First-principles data

compound & space group & system & theory & remark & result & measured \\
\hline
CuPbSiP3 & Cm & - & OFR2 & - & density of states within about 0.4 eV of the Fermi level 0.225 states/eV per atom & - \\
titanium niobium vanadium oxide (Ti₂NbVO₈) & Pmmm, No. 47 & - & PBEsol & - & density of states within about 0.4 eV of the Fermi level 0.436 states/eV per atom; spin polarisation near the Fermi level 57.96 %; largest spin moment on one atom 1.245 μB & - \\
Sc-Ni-Pd compound Sc₂NiPd & P4/mmm, No. 123 & - & mTASK & - & density of states within about 0.4 eV of the Fermi level 0.568 states/eV per atom & - \\
Pt-Ni compound Pt₇Ni₅ & Pmm2, No. 25 & +2% biaxial strain in the (010) plane, other dimensions held & HSE12 & - & density of states within about 0.4 eV of the Fermi level 0.312 states/eV per atom; spin polarisation near the Fermi level -9.51 %; largest spin moment on one atom 1.466 μB & - \\
calcium lanthanum platinum silicide (CaLa₃Pt₂Si₂) & P1, No. 1 & - & BEEF-vdW & - & density of states within about 0.4 eV of the Fermi level 0.785 states/eV per atom & - \\
Sr-Ni-In compound SrNiIn & Pnma, No. 62 & on the lattice of SrPtIn & HSE06 & - & density of states within about 0.4 eV of the Fermi level 0.512 states/eV per atom & - \\
Cu₂SnSeTe₂ & Cmc2₁, No. 36 & on the lattice of Cu2GeSeTe2 & r2SCAN & - & density of states within about 0.4 eV of the Fermi level 0.189 states/eV per atom & - \\
Ti-Co compound Ti₅Co₂ & C2/c, No. 15 & - & r2SCAN & doubtful: the average over energy may be far from the value at the Fermi level itself, and can even change the other way & density of states within about 0.4 eV of the Fermi level 0.870 states/eV per atom & - \\
palladium nickel tin antimonide (Pd₃NiSn₂Sb₆) & R-3, No. 148 & +1.5% biaxial strain in the (10-10) plane, other dimensions held & r2SCAN & - & density of states within about 0.4 eV of the Fermi level 0.415 states/eV per atom; energy relative to the unstrained cell 5.974 meV/atom; mean in-plane stress, positive in tension 2.750 GPa & - \\
In₂PAs & P3m1, No. 156 & - & SCAN+rVV10 & - & density of states within about 0.4 eV of the Fermi level 0.349 states/eV per atom & - \\
In₃Al₂B₂N₇ & I4mm, No. 107 & - & AM05 & - & density of states within about 0.4 eV of the Fermi level 0.141 states/eV per atom & - \\
ZrMoSe₂Te₂ & P-3m1, No. 164 & on the lattice of HfZrSe2Te2 & OFR2 & - & density of states within about 0.4 eV of the Fermi level 0.700 states/eV per atom & - \\
Pt₂S₃Te & Pm, No. 6 & - & LDA & - & density of states within about 0.4 eV of the Fermi level 0.222 states/eV per atom & - \\
CuAl2O4 & Fd-3m & - & r2SCAN & doubtful: the cells may be in different spin or electronic states, so their differences needn't come from the stated change & density of states within about 0.4 eV of the Fermi level 0.425 states/eV per atom; spin polarisation near the Fermi level -96.75 %; largest spin moment on one atom 0.668 μB & - \\
T′-La₄Ni₃O₈ & - & at 6 GPa & r2SCAN & - & density of states within about 0.4 eV of the Fermi level 0.210 states/eV per atom & - \\
niobium platinum sulfide (NbPt₃S₈) & P-3m1, No. 164 & - & rev-vdW-DF2 & - & density of states within about 0.4 eV of the Fermi level 0.224 states/eV per atom & - \\
FeCr2S4 & Fd-3m & +1% uniaxial strain along [001], other dimensions held & PBEsol & - & density of states within about 0.4 eV of the Fermi level 0.515 states/eV per atom; spin polarisation near the Fermi level 79.89 %; largest spin moment on one atom 2.844 μB; energy relative to the unstrained cell 0.613 meV/atom; uniaxial stress, positive in tension 1.363 GPa & unstrained FeCr2S4 (Fd-3m): ordered moment = 4.2 μB (powder, for Fe, neutron diffraction) \\
Nb-Ru compound Nb₁₁Ru & Immm, No. 71 & -3% uniaxial strain along [010] & PBEsol & - & density of states within about 0.4 eV of the Fermi level 1.067 states/eV per atom; energy relative to the unstrained cell 10.72 meV/atom; uniaxial stress, positive in tension -6.245 GPa & - \\
Zr-Fe-Pt compound Zr₈Fe₃Pt & C222, No. 21 & +3.6% shear strain between [001] and [010] & r2SCAN & - & density of states within about 0.4 eV of the Fermi level 0.967 states/eV per atom; energy relative to the unstrained cell 1.130 meV/atom; shear stress 0.513 GPa & - \\
Fe-Mn-Pt-Au compound Fe₃Mn₂Pt₄Au₃ & P2/m, No. 10 & on the lattice of Fe3Mn2Pt4Ni3 & r2SCAN & - & density of states within about 0.4 eV of the Fermi level 0.612 states/eV per atom; spin polarisation near the Fermi level -26.49 %; largest spin moment on one atom 3.648 μB & - \\
Cs2NiH5 & P4/mmm & - & PBEsol & - & density of states within about 0.4 eV of the Fermi level 0.113 states/eV per atom; shear modulus (Hill average) 13.46 GPa; Young's modulus (Hill average) 33.18 GPa; elastic constant C11 45.07 GPa; elastic constant C12 2.12 GPa; elastic constant C13 12.63 GPa & - \\
Cr-Pd-In compound CrPd₆In & P4/mmm, No. 123 & +1.5% uniaxial strain along [100], other dimensions held & PBEsol & - & density of states within about 0.4 eV of the Fermi level 0.925 states/eV per atom; largest spin moment on one atom 2.809 μB; energy relative to the unstrained cell 2.243 meV/atom; uniaxial stress, positive in tension 3.245 GPa & - \\
Ba-Pd-Bi compound Ba₂Pd₃Bi₃ & Immm, No. 71 & - & HSE12s & - & density of states within about 0.4 eV of the Fermi level 0.277 states/eV per atom & - \\
Ta-Nb-Ni-Al compound TaNb₂Ni₂Al₇ & Cm, No. 8 & +1.5% uniaxial strain along [010] & optB86b-vdW & - & density of states within about 0.4 eV of the Fermi level 0.617 states/eV per atom & - \\
SnPt₄S₄Se₆ & P3m1, No. 156 & - & rev-vdW-DF2 & - & density of states within about 0.4 eV of the Fermi level 0.222 states/eV per atom & - \\
Sn₄Ta₄TeSe₃ & I4mm, No. 107 & - & rVV10 & - & density of states within about 0.4 eV of the Fermi level 0.424 states/eV per atom & - \\
niobium chromium carbide (Nb₃Cr₅C₄) & P4mm, No. 99 & spins ferromagnetic & LDA & - & density of states within about 0.4 eV of the Fermi level 0.641 states/eV per atom; spin polarisation near the Fermi level 14.96 %; largest spin moment on one atom 1.458 μB & - \\
Al₃B₅N₆As₂ & Pmm2, No. 25 & - & vdW-DF-cx & - & density of states within about 0.4 eV of the Fermi level 0.220 states/eV per atom & - \\
barium iron palladium phosphide (BaFePdP₂) & F222, No. 22 & - & optB88-vdW & - & density of states within about 0.4 eV of the Fermi level 0.615 states/eV per atom; largest spin moment on one atom 1.679 μB & - \\
Ti-W-Al compound Ti₆W₅Al & Immm, No. 71 & - & PBEsol & - & density of states within about 0.4 eV of the Fermi level 1.115 states/eV per atom & - \\
Ti₈C₂N₃ & C2/m, No. 12 & +1.5% biaxial strain in the (001) plane & PBEsol & - & density of states within about 0.4 eV of the Fermi level 0.514 states/eV per atom; energy relative to the unstrained cell 6.386 meV/atom; mean in-plane stress, positive in tension 5.761 GPa & - \\
Pb₅Si₄C₃ & Pm, No. 6 & at 0.5 GPa & HSE06 & - & density of states within about 0.4 eV of the Fermi level 0.199 states/eV per atom & - \\